First-principles data

YSc2GaN4 in I4/mmm, tetragonal was studied in HSE06, where its calculated lowest direct band-gap energy E_dir equals 1.543 eV. As measured, CdZn3Se4 (alloy, F-43m) has a band gap of 2.46 eV (film, 15 K, photoluminescence). CdZn3Se4 in Cm, monoclinic (at p = 12 GPa) was studied in RPBE, where its calculated lowest direct band-gap energy E_dir equals 1.529 eV. Experiment gives SiO2 (P42/mnm) an optical gap of 8.75 eV (single crystal, 290 K, optical absorption threshold). Within r²SCAN, SiO2 in Cc, monoclinic is found to have a calculated lowest direct band-gap energy E_dir of 6.237 eV. AuAlCl4 in C2/m, monoclinic (at p = 4 GPa) was studied in GW (G0W0 from PBE), where its calculated lowest direct band-gap energy E_dir equals 3.407 eV. Within r²SCAN, Sn2PtS3Se3 in Cm, monoclinic (biaxially strained by +2.4% in the (001) plane) is found to have a calculated lowest direct band-gap energy E_dir of 1.318 eV. In the lab, MgSc2S4 (Fd-3m) shows a band gap of 3.0 eV (powder, 300 K, optical). spinel MgSc2S4 was studied in HSE06, where its calculated lowest direct band-gap energy E_dir equals 2.617 eV. In the lab, unstrained Ga2O3 (α (corundum), R-3c) shows a smallest direct gap of 5.3 eV. Within LDA, alpha-Ga2O3 in R-3c, rhombohedral (+2% uniaxial deformation along [0001], cell otherwise fixed) is found to have a calculated lowest direct band-gap energy E_dir of 2.825 eV. Sc3AlN4 in C2/m, monoclinic (biaxially strained by -2.4% in the (001) plane) was studied in GW (G0W0 from PBE), where its calculated lowest direct band-gap energy E_dir equals 2.507 eV. BAlAs2 in P-4m2 was studied in GW (G0W0 from PBE), where its calculated lowest direct band-gap energy E_dir equals 1.379 eV. Experimentally, AlP (F-43m) has a smallest direct gap of 3.6 eV (cubic, 4.2 K, at Γ point). cubic AlP was studied in GW (G0W0 from PBE), where its calculated lowest direct band-gap energy E_dir equals 3.935 eV. Within PBE, SrCaHf2O6 in Amm2, orthorhombic is found to have a calculated lowest direct band-gap energy E_dir of 3.403 eV. LaYAl2O6 in I-42m (at 3 GPa) was studied in SCAN, where its calculated lowest direct band-gap energy E_dir equals 4.224 eV. Within LDA, In2Ga2P3As in R3m, rhombohedral (uniaxial strain ε = +2% along [0001]) (remark: doubtful: the gap is so narrow that the bands may be crossed or inverted) is found to have a calculated lowest direct band-gap energy E_dir of 0.096 eV. MoCrS2Se2 in P3m1, trigonal (biaxially strained by -1.2% in the (0001) plane) was studied in HSE03, where its calculated lowest direct band-gap energy E_dir equals 0.972 eV. Within HSEsol, GeSi11 in P-4m2, tetragonal (ε_biax = +3.6% in the (001) plane, all other strains zero) is found to have a calculated lowest direct band-gap energy E_dir of 0.906 eV. Mg2CdZn3Se6 in P3m1, trigonal was studied in HSE06@PBE, where its calculated lowest direct band-gap energy E_dir equals 2.035 eV. LaScAl2O6 in Imm2, orthorhombic (uniaxial strain ε = +0.5% along [001]) was studied in PBE, where its calculated lowest direct band-gap energy E_dir equals 3.678 eV. HfSnS4 in P-3m1, trigonal was studied in LDA, where its calculated lowest direct band-gap energy E_dir equals 1.462 eV. GaAl4BN6 in Cm, monoclinic (at p = 6 GPa) was studied in HSE06@PBE, where its calculated lowest direct band-gap energy E_dir equals 4.971 eV. Within PBE0@PBE, a free-standing 2D crystal of BiSbSe2Te is found to have a calculated lowest direct band-gap energy E_dir of 2.229 eV. In7P5As2 in C2, monoclinic (ordered C2 structure with 43% unlike-atom pairs) was studied in PBEsol, where its calculated lowest direct band-gap energy E_dir equals 0.269 eV. Sn2PtS5Se in Cm, monoclinic was studied in HSE06@PBE, where its calculated lowest direct band-gap energy E_dir equals 1.721 eV. Within HSE06@PBE, GeSi5N8 in Pm, monoclinic is found to have a calculated lowest direct band-gap energy E_dir of 5.605 eV. Within PBEsol, MgSc2ZrO6 in P21/c, monoclinic is found to have a calculated lowest direct band-gap energy E_dir of 4.032 eV.